Computed values

| Crystal | Space group | Theory | Result | lab value |
|---|---|---|---|---|
| C15H10O3 | Cc | HSE06 | calculated minimum direct band gap 2.96 eV; calculated Eg (with SOC) 2.96 eV | - |
| Ba2InCrTe5 | Cmc21 | HSE06 | calculated minimum direct band gap 0.94 eV | - |
| tetragonal BaCaLaBiO6 | P42/nnm, #134 | HSE06 | calculated minimum direct band gap 3.93 eV; calculated Eg (with SOC) 3.86 eV; calculated direct gap Eg,dir with spin-orbit coupling included 3.94 eV | - |
| monoclinic SnMoF6 | C2/m, #12 | HSE06 | calculated minimum direct band gap 2.04 eV | - |
| monoclinic NaIrF6 | C2/m, #12 | r2SCAN | calculated minimum direct band gap 0.45 eV; calculated Eg (with SOC) 0.42 eV | - |
| orthorhombic Cr2O5 | P212121, #19 | HSE06 | calculated minimum direct band gap 1.93 eV | - |
| monoclinic Cs2Cu2PaSe4 | C2/m, #12 | HSE06 | calculated minimum direct band gap 1.69 eV | - |
| AgAlSe2 | R-3m | HSE06 | calculated minimum direct band gap 2.19 eV; calculated Eg (with SOC) 1.78 eV | AgAlSe2 (I-42d): band gap = 2.55 eV |
| monoclinic VP4 | C2/c, #15 | HSE06 | calculated minimum direct band gap 1.26 eV | - |
| triclinic C22H42 | P-1, #2 | HSE06 | calculated minimum direct band gap 5.87 eV; calculated Eg (with SOC) 5.75 eV | - |
| AuSbTe | C2/c | HSE06 | calculated minimum direct band gap 0.70 eV; calculated Eg (with SOC) 0.39 eV; calculated direct gap Eg,dir with spin-orbit coupling included 0.63 eV | - |
| trigonal Tl3Bi(PO4)2 | P-3m1, #164 | HSE06 | calculated minimum direct band gap 4.68 eV; calculated Eg (with SOC) 4.18 eV; calculated direct gap Eg,dir with spin-orbit coupling included 4.32 eV | - |